Calculated properties

| compound | symmetry | case | method | remark | result | experiment |
|---|---|---|---|---|---|---|
| Co2Ni2Cu | R3m | +0.75% biaxial strain in the (0001) plane | DFT (PBE) | - | density of states within about 0.2 eV of the Fermi level 1.038 states/eV per atom; spin polarisation near the Fermi level -68.18 %; largest spin moment on one atom 1.651 μB | - |
| Al₂GaInO₆ | #146 | at a pressure of 2 GPa | DFT (PBE) | - | volume 10.0 Å³/atom | - |
| Al₃YLa₂O₉ | #123 | +1.5% (001) biaxial strain | DFT (r2SCAN) | - | lattice constant a 3.809 Å; lattice constant c 11.14 Å; density 6.077 g/cm³; mean distance to the nearest neighbour 2.031 Å; shortest distance from Y to its first shell of neighbours 2.613 Å; longest distance from Y to its first shell of neighbours 2.693 Å | - |
| SnSi4C5 | P3m1 | -1% uniaxial strain along [0001] | DFT (PBEsol) | - | energy relative to the unstrained cell 1.732 meV/atom; uniaxial stress, positive in tension -4.800 GPa | - |
| NbTaNa₂O₆ | #15 | - | MACE-MPA-0 (machine-learned potential) | without LO-TO splitting | highest zone-center phonon 724 cm-1 | - |
| Fe₃O₅ | #38 | - | DFT (PBE) | - | formation energy -1.15 eV/atom | - |
| ZnB2I8 | P-3m1 | - | SevenNet-l3i5+D3(BJ) (machine-learned potential) | - | volume 37.5 Å³/atom | - |
| PbAgAu₄La₂ | #166 | -1% (101̄0) biaxial strain | PET-MAD-S 1.6 (machine-learned potential) | - | volume 23.1 Å³/atom | - |
| Zr₂S₃Se | - | 2D form | DFT (r2SCAN) | doubtful: it includes the strain energy of another functional's geometry | formation energy -1.73 eV/atom | - |
| Al₂GaP₂N | #44 | - | vdW-DF | - | bulk modulus 88 GPa | - |
| CuAgZr₄ | #12 | uniaxial strain ε = +0.75% along [010] | DFT (PBEsol) | - | theoretical band gap 0.00 eV | - |
| VTa₆SiC₄ | #187 | - | DFT (r2SCAN) | - | magnetic moment 0.19 μB/atom | - |
| AlInSc₃N₅ | #107 | under biaxial strain of +3% in the (110) plane, other dimensions fixed | DFT (PBE) | - | hole mass (harmonic mean over directions) 0.342 m_e | - |
| PbBaPI | #25 | at a pressure of 1.5 GPa | DFT (PBE) | - | volume 45.0 Å³/atom | - |
| NbCrO₄ | #65 | uniaxial strain ε = +1.5% along [010] | DFT (r2SCAN) | - | largest spin moment on one atom 2.842 μB | - |
| alpha-FeBiO₃ | - | at a pressure of 10 GPa | PBEsol+U | - | theoretical band gap 1.97 eV | - |
| MgSe | #186 | - | r2SCAN+D4 | - | static dielectric constant 6.6 | - |
| rock-salt CaO | - | at a pressure of 3 GPa | DFT (r2SCAN) | - | lattice constant a 4.770 Å; density 3.431 g/cm³; mean distance to the nearest neighbour 2.385 Å; shortest distance from O to its first shell of neighbours 2.385 Å; longest distance from O to its first shell of neighbours 2.385 Å; change in volume -2.400 % | CaO (Fm-3m) at ambient pressure: a = 4.811 Å, density = 3.4 g/cm³ (298 K) |
| ZrHfS₄ | #166 | - | DFT (PBEsol) | - | volume 18.3 Å³/atom | - |
| Sn₂PbBaO₆ | #38 | - | DFT (PBE) | - | hole mass (harmonic mean over directions) 1.579 m_e | - |
| Al₈AsPSb₆ | #38 | +1.8% [001]/[100] shear strain | mBJ | - | electron effective mass 0.27 m_e | - |
| TaP₄ | #123 | - | DFT (PBEsol) | - | density of states within about 0.4 eV of the Fermi level 0.352 states/eV per atom; highest zone-centre vibration of the computed cell 455.1 cm⁻¹ | - |
| CuP₂ | #14 | - | DFT (PBE) | - | lattice constant a 5.806 Å; lattice constant b 4.828 Å; lattice constant c 7.545 Å; density 4.269 g/cm³; mean distance to the nearest neighbour 2.229 Å; β of the conventional cell 112.6 ° | a = 5.8, b = 4.806, c = 7.526 Å (X-ray diffraction, on the paper's own axes), density = 4.2 g/cm³ |
| BeSiP₂ | #187 | - | optB88-vdW | - | density of states within about 0.2 eV of the Fermi level 0.481 states/eV per atom; mean Fermi velocity 6.246 10⁵ m/s | - |